Computed values

Task: estimate the revPBE result for RhAl4 (I4/m) (remark: doubtful: it includes the strain energy of another functional's geometry).
Answer: formation energy -0.4 eV/atom

Q: What does DFT (PBE) give for Nb2Si3C5 (P3m1, No. 156)?
A: The volume is 12 Å³/atom.

Task: estimate the DFT (PBEsol) result for PdMn (P4/mmm) (remark: not the ground state).
Answer: net magnetic moment 2.2 μB/atom

Q: What does revPBE give for NbLiNa2O4 (P-6m2, No. 187)?
A: The volume is 14 Å³/atom.

Q: What does SCAN give for Al2RhRu3Ti2 (P4/mmm, No. 123) (remark: doubtful: it includes the strain energy of another functional's geometry)?
A: The formation energy is -1.0 eV/atom.

Q: What does WC give for titanium dioxide (TiO2) (P4_2/nmc, No. 137)?
A: The volume is 10 Å³/atom.
When TiO2 (P42/mnm) is measured, the volume is 10.38 Å³/atom (diffraction).

Q: What does MS2 give for sodium lanthanum titanate (NaLaTi2O6) (I-42m, No. 121) (+2.4% biaxial strain in the (001) plane, other dimensions held)?
A: The energy relative to the unstrained cell is 16.16 meV/atom and the mean in-plane stress, positive in tension is 9.021 GPa.

Q: What does PET-MAD-S 1.6 (machine-learned potential) give for ZrMoCSi (R3m)?
A: The volume is 14 Å³/atom.

Task: estimate the DFT-LDA result for GeSi2 (P3m1, No. 156) (-1% uniaxial strain along [0001]).
Answer: volume 20 Å³/atom

Task: estimate the rev-vdW-DF2 result for omega-Ta (P6/mmm).
Answer: volume 18 Å³/atom
In the lab, Ta (P-421m) shows a volume of 18.41 Å³/atom (diffraction).

Q: What does PET-OMat-S (machine-learned potential) give for Pd2LaAs2 (P4/mmm, No. 123)?
A: The formation energy is -0.9 eV/atom.

Q: What does DFT (PBEsol) give for InAl3As4 (Cm) (-2% uniaxial strain along [001])?
A: The computed smallest direct gap is 1.196 eV.

Q: What does DFT-LDA give for AgCo (Pm-3m, No. 221) (remark: doubtful: it includes the strain energy of another functional's geometry)?
A: The energy relative to the Cmmm structure is 33.88 meV/atom.

Q: What does DFT (r2SCAN) give for ordered Sc0.625Al0.375N (R-3m, No. 166)?
A: The mean electron effective mass is 0.36 m_e.

Task: estimate the DFT-LDA result for hexagonal boron nitride (+3.6% shear strain between [1-100] and [11-20]) (remark: doubtful).
Answer: hole mass (harmonic mean over directions) 0.969 m_e

Task: estimate the revPBE result for Ag (Im-3m).
Answer: volume 19 Å³/atom
Experimentally, Ag (Fm-3m) has a volume of 17.05 Å³/atom (293 K, diffraction).

Task: estimate the DFT (PBEsol) result for silica (SiO2) (I4_1/amd, No. 141).
Answer: mean electron effective mass 0.42 m_e
As measured, SiO2 (amorphous) has an electron mass of 0.5 m_e (film, tunnelling effective mass, thermally grown thin oxide, Fowler-Nordheim tunnelling).

Task: estimate the PBE+U result for VMgLiO4 (Cmcm, No. 63).
Answer: volume 11 Å³/atom
Experimentally, it has a volume of 10.80 Å³/atom (293 K, diffraction).

Q: What does DFT (r2SCAN) give for cesium tin fluoride (CsSnF3) (Pm-3m, No. 221)?
A: The volume is 21 Å³/atom.
When CsSnF3 (P21/c) is measured, the volume is 22.72 Å³/atom (296 K, diffraction).

Task: estimate the PBE+U result for Cr4SrO9 (Pmmn, No. 59).
Answer: volume 12 Å³/atom

Task: estimate the DFT (PBEsol) result for ordered Cd0.5Zn0.5O (P3m1, No. 156) (-1.5% biaxial strain in the (0001) plane, other dimensions held).
Answer: energy relative to the unstrained cell 5.131 meV/atom and mean in-plane stress, positive in tension -3.754 GPa

Q: What does DFT (PBEsol) give for SnBiAu2 (P-6m2, No. 187) (remark: doubtful)?
A: The mean Fermi velocity is 7.976 10⁵ m/s.

Q: What does DFT (PBE) give for ordered Sn0.5Si0.5O2 (Pmn2_1, No. 31) (-1% biaxial strain in the (001) plane)?
A: The longest distance from O to its first shell of neighbours is 2.102 Å and the strain normal to the (001) plane is 1.076 %.

Task: estimate the rev-vdW-DF2 result for wurtzite aluminum nitride (P6_3mc, No. 186) (+1.2% biaxial strain in the (0001) plane).
Answer: volume 11 Å³/atom
In experiments on unstrained AlN (P63mc), the volume is 10.43 Å³/atom (diffraction).

Task: estimate the DFT (PBEsol) result for stannite-type SnCdCu2Te4 (at 1 GPa).
Answer: change in volume -1.853 %

Task: estimate the MACE-MPA-0 (machine-learned potential) result for GaBiAg2O4 (P-3m1, No. 164).
Answer: formation energy -1.0 eV/atom

Task: estimate the DFT (PBEsol) result for barium hexafluorostannate (BaSnF6) (R-3, No. 148) (+1.5% biaxial strain in the (0001) plane).
Answer: mean electron effective mass 0.62 m_e

Task: estimate the DFT-LDA result for a sheet of HfSSe.
Answer: lowest optical phonon at the zone centre (negative if imaginary) 51.67 cm⁻¹

Task: estimate the rev-vdW-DF2 result for Sn2SeTe3 (P3m1).
Answer: volume 31 Å³/atom

Task: estimate the PBE+D3(BJ) result for TaHfVS6 (P3m1, No. 156).
Answer: lattice constant a 3.395 Å, lattice constant c 16.95 Å, density 5.918 g/cm³, mean distance to the nearest neighbour 2.453 Å, shortest distance from V to its first shell of neighbours 2.385 Å and longest distance from V to its first shell of neighbours 2.389 Å

Q: What does DFT (PBEsol) give for B8N7P (Pm) (+1.6% uniaxial strain along [010])?
A: The energy relative to the unstrained cell is 3.567 meV/atom and the uniaxial stress, positive in tension is 11.14 GPa.

Task: estimate the DFT (PBEsol) result for Cu3Zn2Ca (Cmmm, No. 65) (-1.5% uniaxial strain along [100]).
Answer: energy relative to the unstrained cell 1.202 meV/atom and uniaxial stress, positive in tension -1.539 GPa